Lattice constant a: theory against experiment

### stannite-type Cu2MgSnSe4
| source | value | notes |
|---|---|---|
| GGA-PBEsol | 5.771 Å | calculated |
| r²SCAN | 5.799 Å | calculated |
| experiment | 5.721 Å | tetragonal |

### LiPdAl2 (Fm-3m)
| source | value | notes |
|---|---|---|
| r²SCAN | 6.059 Å | calculated |
| GGA-PBE | 6.104 Å | calculated |
| GGA-PBEsol | 6.048 Å | calculated |
| experiment | 6.046 Å | diffraction |

### InSb-I
| source | value | notes |
|---|---|---|
| r²SCAN | 6.558 Å | calculated |
| GGA-PBE | 6.636 Å | calculated |
| LDA | 6.459 Å | calculated |
| experiment | 6.479 Å | zincblende |
| experiment | 6.47 Å | zincblende |
| experiment | 6.478 Å | zincblende |

### Fe3GeTe2 (P63/mmc)
| source | value | notes |
|---|---|---|
| rVV10 | 4.069 Å | calculated |
| r2SCAN+D3(BJ) | 4.034 Å | calculated |
| experiment | 4.03 Å | hexagonal |

### MgCr2O4 (Fd-3m)
| source | value | notes |
|---|---|---|
| PBE0 | 8.323 Å | calculated |
| GGA-PBE | 8.387 Å | calculated |
| r2SCAN+U | 8.346 Å | calculated |
| experiment | 8.32 Å | H1_1 (spinel type), diffraction |
| experiment | 8.333 Å | picrochromite, spinel, 299 K, X-ray diffraction |

### Ru2Ge3 (P-4c2)
| source | value | notes |
|---|---|---|
| PBE0 | 5.705 Å | calculated |
| HSE | 5.706 Å | calculated |
| GGA-PBEsol | 5.711 Å | calculated |
| experiment | 5.67 Å | diffraction |
| experiment | 5.709 Å | tetragonal Ru2Si3 type, x-ray diffraction |

### Ce2O2S (P-3m1)
| source | value | notes |
|---|---|---|
| GGA-PBE | 3.954 Å | calculated |
| GGA-PBEsol | 3.902 Å | calculated |
| experiment | 4.005 Å | powder XRD |

### rock-salt GdSb
| source | value | notes |
|---|---|---|
| LDA | 6.119 Å | calculated |
| GGA-PBEsol | 6.171 Å | calculated |
| experiment | 6.22 Å | - |

### BaMgSi (P4/nmm)
| source | value | notes |
|---|---|---|
| GGA-PBEsol | 4.589 Å | calculated |
| r²SCAN | 4.644 Å | calculated |
| experiment | 4.61 Å | anti-PbFCl type |

### La2O3 (P-3m1)
| source | value | notes |
|---|---|---|
| LDA | 3.885 Å | calculated |
| experiment | 3.94 Å | D5_2 type |
| experiment | 3.937 Å | hexagonal |
| experiment | 3.93 Å | powder X-ray diffraction |

### SrAgF4 (I4/mcm)
| source | value | notes |
|---|---|---|
| r²SCAN | 5.775 Å | calculated |
| experiment | 5.73 Å | powder, Guinier X-ray diffraction |
| experiment | 5.74 Å | KBrF4 type |

### H8TiN2F6 (P-3m1)
| source | value | notes |
|---|---|---|
| HSE06+D3 | 5.929 Å | calculated |
| experiment | 5.92 Å | diffraction |

### LuSe2 (P4/nmm)
| source | value | notes |
|---|---|---|
| r²SCAN | 4.017 Å | calculated |
| experiment | 3.936 Å | Cu2Sb type |

### LaGaGe (I41md)
| source | value | notes |
|---|---|---|
| r²SCAN | 4.403 Å | calculated |
| experiment | 4.354 Å | LaPtSi-type tetragonal, 300 K, powder XRD |

### Chevrel-phase SrMo6S8
| source | value | notes |
|---|---|---|
| r²SCAN | 9.289 Å | calculated |
| experiment | 9.23 Å | rhombohedral, hexagonal axes |

### Pd13Tl9 (P-3m1)
| source | value | notes |
|---|---|---|
| r²SCAN | 9.057 Å | calculated |
| experiment | 8.958 Å | diffraction |